Q: What does LAK give for the (10-10) surface plane of wurtzite ZnS (film 10.0 angstroms in thickness)?
A: The ionisation energy is 6.38 eV.
When ZnS (phase not stated) is measured, the ionisation energy is 7.5 eV.

Task: estimate the SevenNet-0 (machine-learned potential) result for the (1 1 0) surface plane of antifluorite PbMg2 (film 19.6 angstroms in thickness).
Answer: γ_surf 0.46 J m⁻²

Task: estimate the PBE result for Al2AgCuS4 [No. 82].
Answer: electron band mass 0.21 mₑ

Q: What does PBEsol give for the (0 1 0) surface plane of WNb2CN2 [No. 38] (film 8.8 angstroms in thickness)?
A: The near-Fermi-level density of states (DOS, window half-width ≈ 0.2 eV) is 0.476 states/eV per atom.

Task: estimate the HSE06 result for the (0 1 0) surface plane of AlIn4As5 [No. 8] (film 6.5 angstroms in thickness).
Answer: EA 4.32 eV

Task: estimate the PBE result for the neutral N self-interstitial (N_i) in InAl3N4 [No. 215] (periodic cell with 32 atoms).
Answer: largest host-atom relaxation distance 0.709 Å

Q: What does LDA give for the (10-10) surface of KTlCl2 [P-3m1] (7.5 Å film) (remark: doubtful: it includes the strain energy of another functional's geometry)?
A: The γ_surf is 0.21 J m⁻².

Q: What does HSEsol give for V2ZnO6 [No. 5]?
A: The calculated width of the largest electronic gap close to E_F is 4.006 eV and the calculated HOMO-LUMO gap is 4.006 eV.
When V2ZnO6 (C2/m) is measured, the band gap is 2.09 eV (powder, diffuse reflectance).

Task: estimate the r2SCAN result for Se substituting for N (Se_N) (next to 3 In and 3 Sc) in In3Sc4N7 [No. 2] (1 out of 14) (remark: doubtful: it includes the strain energy of another functional's geometry).
Answer: energy of substitution 3.14 eV

Q: What does PBEsol+D3 give for a two-dimensional structure of 1T-SnSe2 (3L)?
A: The energy of cleavage is 0.42 J m⁻².

Q: What does LDA give for GeSi5 [No. 12]?
A: The V/N is 20.1 Å^3/atom.

Task: estimate the PET-MAD-S 1.6 (machine-learned potential) result for W substituting for Nb (W_Nb) in NbTa2C3 [No. 164] (1 out of 4).
Answer: energy of substitution 1.83 eV

Task: estimate the PBEsol result for Pb2SSe [R-3m].
Answer: unit-cell parameter a 4.238 Å and unit cell dimension c 20.76 Å

Q: What does PBE give for the (11-20) surface of MnFeTe2 [P-3m1] (4.1 Å film)?
A: The work function φ is 4.95 eV.

Task: estimate the LDA result for C14 Fe2Ti.
Answer: net spin moment 0.28 μB/atom

Q: What does PBEsol give for Si substituting for Al (Si_Al) in Al2YLaO6 [No. 155] (1 out of 8)?
A: The unit-cell parameter a is 5.282 Å, the unit cell dimension c is 12.88 Å, the avg. dopant–NN distance (6 neighbors) is 1.800 Å and the lattice volume change on a per-atom basis is -0.832 %.

Task: estimate the PBE+D3 result for the (10-11) surface plane of AlAg [No. 166] (film 10.2 angstroms in thickness).
Answer: calculated band gap E_g 0.00 eV

Task: estimate the PBE result for Ni4HfAs2 [No. 136].
Answer: V/N 13.4 Å^3/atom

Q: What does PBE give for a neutral vacancy on the Al sublattice (V_Al) (4-fold site) in Al2Ga2GeO8 [No. 8] (relative to the pure elements, supercell of 26 atoms)?
A: The energy of formation is 11.96 eV.

Task: estimate the PBEsol result for the (1 1 0) surface plane of NiCoFe2 [No. 47] (film 6.1 angstroms in thickness).
Answer: work function φ 5.00 eV

Task: estimate the r2SCAN result for the (10-10) surface of Nb2N3 [P-3m1] (7.8 Å film).
Answer: γ_surf 2.10 J m⁻²

Task: estimate the PBEsol result for a neutral B vacancy (site 1 of 3) in hP12-WB2 [P63/mmc] (48-atom cell, B-rich).
Answer: energy of formation 2.71 eV

Task: estimate the WC result for the (0 1 0) surface plane of PbK2SiTe4 [No. 12] (film 8.4 angstroms in thickness).
Answer: ionisation energy 4.29 eV

Task: estimate the RPBE result for Ce3ZrO8 [Pm-3m].
Answer: direction-averaged hole mass m_h (harmonic mean) 2.376 mₑ

Task: estimate the PBEsol result for the (0 1 0) surface plane of Ga2AlInS6 [No. 8] (film 3.7 angstroms in thickness).
Answer: ionisation energy 5.68 eV

Q: What does PBE+D3(BJ) give for a two-dimensional structure of TiPBr [No. 59] (2L)?
A: The near-Fermi-level density of states (DOS, window half-width ≈ 0.2 eV) is 0.194 states/eV per atom.

Q: What does HSE06@PBE give for the (1 0 0) surface plane of beta-Ga2O3 [No. 12] (film 11.9 angstroms in thickness)?
A: The calculated band gap E_g is 3.97 eV.
As measured, bulk Ga2O3 (β, C2/m) has an optical gap of 4.7 eV (single crystal, (100) face, UV transmission).

Task: estimate the PBE result for PdNiGe [P4/nmm].
Answer: unit-cell parameter a 3.637 Å, unit cell dimension c 6.297 Å, theoretical density 9.477 g/cm^3, mean nearest-neighbour (NN) spacing 2.419 Å and shortest interatomic contact 2.386 Å
When PdNiGe (P4/nmm) is measured, a = 3.595, c = 6.272 Å (PbFCl type, X-ray diffraction) and the density is 9.74 g/cm³ (PbFCl type, X-ray density, X-ray diffraction).

Q: What does PBE+D3(BJ) give for the (0 1 0) surface plane of Si3GeC2 [No. 9] (film 5.0 angstroms in thickness)?
A: The work function φ is 5.15 eV.

Q: What does PBEsol give for a (11-20)-oriented film of AlInN2 (film thickness ~8 Å, plane indexed on the ordered lattice)?
A: The EA is 4.33 eV.

Task: estimate the PBE result for the (001) surface of Pt [Fm-3m] (9.9 Å film).
Answer: work function φ 5.66 eV
In the lab, Pt (Fm-3m) shows a work function of 5.6 eV (before Cs adsorption).

Q: What does LDA give for As substituting for P (As_P) in MoP [No. 156] (1 out of 18)?
A: The near-Fermi-level density of states (DOS, window half-width ≈ 0.4 eV) is 0.405 states/eV per atom.